Simulation summary

- K3AgO2 (Ibam, No. 72): r2SCAN volume 20.3 Å³ per atom [measured: K3AgO2 (P212121): volume = 21.24 Å³/atom (diffraction)]